Ti2CoAl3 in R-3m, No. 166, under 2 GPa by DFT-r2SCAN -> ΔV/V -1.357 %
TaPtZn2 in P4mm, No. 99 by DFT-PBEsol -> intrinsic resistivity at 300 K 20.9 micro-ohm cm
CsK4CuO2Se in P4/mmm, -1.5% uniaxial strain along [001] by r2SCAN+D3(BJ)-ATM -> strain energy 1.241 meV per atom, uniaxial normal stress (compression negative) -0.950 GPa
InGa3P2Sb2 in R3m, No. 160, at the lattice parameters of InGa3As2Sb2 by DFT-r2SCAN (remark: without LO-TO splitting) -> highest optical phonon frequency at Γ 337 1/cm
TiZr4 in I4/m, No. 87 by DFT-r2SCAN -> DOS within ~0.2 eV of E_F 1.391 states/eV per atom, orientationally averaged unscreened plasma frequency 4.282 eV, ab-plane unscreened plasma frequency 4.309 eV, intraband plasma energy for polarisation parallel to the c axis 4.228 eV, directionally averaged resistivity–mean free path product 9.921 10⁻¹⁶ Ω m², (ρλ)_ab 10.08 10⁻¹⁶ Ω m²
MgCd2Zn3O6 in P3m1, No. 156 by DFT-HSE06 -> theoretical E_g^dir 1.402 eV, hole conductivity effective mass (directional harmonic mean) 0.971 m₀
NiCu in Pmmn, No. 59 by DFT-r2SCAN -> DOS within ~0.4 eV of E_F 0.895 states/eV per atom, spin polarisation of the electronic states near the Fermi level -61.53 %, maximum spin magnetic moment on a single atom 0.572 Bohr magnetons
BeAg2PbTe3Se in P1, No. 1 by DFT-r2SCAN (remark: without LO-TO splitting) -> highest optical phonon frequency at Γ 463 1/cm
Sc2HfZn in P4/mmm, No. 123 by PET-MAD-S 1.6 (machine-learned potential) -> Voigt–Reuss–Hill shear modulus 38.94 GPa, Young's modulus (Voigt–Reuss–Hill average) 98.39 GPa, elastic tensor component C11 119.6 GPa, elastic tensor component C12 36.84 GPa, elastic tensor component C13 52.49 GPa, elastic tensor component C33 101.1 GPa
Si5C in P3m1, No. 156, -0.8% isotropic strain within the (0001) plane by optPBE-vdW -> V/N 17.0 Å³ per atom
Ti6Ga2C in P4/mmm, +2% uniaxial strain along [001] by DFT-PBEsol -> DOS within ~0.2 eV of E_F 1.018 states/eV per atom, strain energy 2.737 meV per atom, uniaxial normal stress (compression negative) 2.907 GPa
HfSiO4 (hafnium silicate) in I4_1/amd, No. 141 by DFT-r2SCAN (remark: without LO-TO splitting) -> highest optical phonon frequency at Γ 1032 1/cm; vs measured: highest zone-centre phonon = 1022 cm⁻¹ (powder, Raman spectroscopy)
Lu2Ru3Pt in R-3m, No. 166 by DFT-HSE06 -> enthalpy of formation -0.63 eV atom⁻¹
Ba2Bi2O2S3 in C2/m, No. 12 by DFT-HSE06 -> theoretical energy gap 2.26 eV
fluorite-type MgF2 in Fm-3m by PET-MAD-S 1.6+D3(BJ) (machine-learned potential) -> V/N 9.8 Å³ per atom; vs measured: MgF2 (P42/mnm): volume = 10.73 Å³/atom (diffraction)
AlB2P2As in Imm2, at 5 GPa by N12 -> theoretical energy gap 0.20 eV
HfZr2Se5S in Cm, No. 8 by GW (G0W0 from HSE06) -> theoretical energy gap 1.32 eV
Cs2Pb2O3 in R-3m, No. 166 by MACE-MPA-0 (machine-learned potential) -> enthalpy of formation -1.33 eV atom⁻¹
Al2SnSe in I-42d, No. 122, ε_biax = +3% in the (110) plane, all other strains zero by GW (G0W0 from HSE06) -> theoretical E_g^dir 1.547 eV
COSe in R3m, No. 160, at the lattice parameters of COS by rev-vdW-DF2 -> minimum optical phonon frequency ω_min at the Γ point (imaginary modes negative) 103.0 1/cm
TiNb2Mo3 in Cmm2, No. 35, ε_biax = +3.6% in the (100) plane, all other strains zero by DFT-r2SCAN -> DOS within ~0.2 eV of E_F 1.065 states/eV per atom, strain energy 54.23 meV per atom, ⟨σ_∥⟩ (tension positive) 13.23 GPa
YRuPO in P4/nmm, No. 129 by SevenNet-l3i5 (machine-learned potential) -> Voigt–Reuss–Hill shear modulus 42.93 GPa, Young's modulus (Voigt–Reuss–Hill average) 115.4 GPa, elastic tensor component C11 229.3 GPa, elastic tensor component C12 122.5 GPa, elastic tensor component C13 70.33 GPa, elastic tensor component C33 159.2 GPa
RhBr3 (rhodium(III) bromide) in C2/m, No. 12, under 4 GPa by rVV10 (remark: without LO-TO splitting) -> highest optical phonon frequency at Γ 247 1/cm
Be2Al2Si2P5N in P1, No. 1, -2.4% [100] uniaxial strain by M08-HX -> theoretical energy gap 3.71 eV